DFT results

HSE06 predicts that ScInS₂ (#194) (-3% biaxial strain in the (0001) plane) has a calculated E_gap of 0.93 eV.

GW (G0W0 from HSE06) predicts that RbK₂I₃ (#164) has a calculated minimum direct energy gap of 6.528 eV.

SG4 predicts that K3F2Br (Immm) has a mean atomic volume of 25.6 Å³ per atom.

r²SCAN predicts that NbRuIrCo (#47) has a min. optical phonon freq. at Γ (imag. as negative) of 143.0 1/cm.

optB88-vdW predicts that Ba₂SrSc (#99) has a mean atomic volume of 45.8 Å³ per atom.

SevenNet-0 (machine-learned potential) gives LiLuS₂ (#164) an elastic stiffness coefficient c44 of 3.92 GPa, a Hill-averaged Poisson ratio of 0.368, an aggregate compressional wave velocity VP of 3.509 km s⁻¹, a speed of sound (shear waves, polycrystal) of 1.604 km s⁻¹ and a ΘD (elastic) of 198.4 K.

N12 gives Sr3Sc2O5Se (P4/mmm) a min. optical phonon freq. at Γ (imag. as negative) of 25.69 1/cm, an average electronic part of the relative permittivity of 4.766, a direction-averaged n(0) of 2.183 and a birefringence n∥ − n⊥ relative to the optic axis of -0.012.

GFN1-xTB (tight binding) predicts that ordered Ga₀.₈Al₀.₂P (#119) has a min. optical phonon freq. at Γ (imag. as negative) of 69.62 1/cm.

SevenNet-0 (machine-learned potential) predicts that Ba₃LaO₄ (#12) has a mean atomic volume of 20.9 Å³ per atom.

HSE06 gives CrNi₄ (#87) a ΔHf of 0.45 eV/atom.

HSEsol gives Mg₄Rh₃Cu (#166) an electronic density of states near the Fermi level (within about 0.2 eV) of 0.221 states/eV per atom.

GGA-PBEsol gives C₂Si₃ (#160) a mean atomic volume of 11.7 Å³ per atom.

r²SCAN predicts that TiMo₂Sn (#40) has a ΔHf of -0.19 eV/atom.

GGA-PBEsol predicts that TaPd₂Cu (#139) has a mean atomic volume of 14.3 Å³ per atom.

LDA predicts that Al3B2As5 (Imm2) has a directionally averaged hole effective mass (harmonic mean) of 0.234 m₀.

r²SCAN predicts that ordered Ba₀.₅Sr₁.₅CoPdN (#69) (-0.5% biaxial strain in the (010) plane) (remark: without LO-TO splitting) has a top zone-centre optical mode of 864 1/cm.

mTASK gives Al₅PBi₂Sb₂ (#44) a calculated minimum direct energy gap of 1.683 eV.

GGA-PBEsol gives BaRuCdH6 (Cm) (remark: without LO-TO splitting) a top zone-centre optical mode of 1898 1/cm.

r2SCAN+D3(BJ)-ATM predicts that magnesium metaphosphate (#162) has an electron effective mass m* of 0.46 m₀.

PET-OMat-S (machine-learned potential) predicts that CdNbCu₄ (#216) has a ΔHf of 0.13 eV/atom.

rVV10 gives AuBrCl (#11) an electronic density of states near the Fermi level (within about 0.2 eV) of 0.741 states/eV per atom, a VRH shear modulus G of 5.29 GPa, a polycrystalline Young's modulus (Hill) of 14.71 GPa and a Hill-averaged Poisson ratio of 0.390.

LDA predicts that ordered Cd₀.₂₅Hg₀.₅Zn₀.₂₅Te₀.₂₅S₀.₇₅ (#38) (+4.5% shear strain between [010] and [001]) has a strain-induced change in total energy of 4.631 meV per atom and a shear stress σs of 1.307 GPa.

GGA-PBEsol gives tellurium (#152) (at 0.5 GPa) a mean atomic volume of 31.6 Å³ per atom. Experiment gives Te (P3121) at ambient pressure a volume of 34.00 Å³/atom (diffraction).

HSE06 predicts that Cs2LiAlCl6 (Fm-3m) has a calculated minimum direct energy gap of 5.364 eV.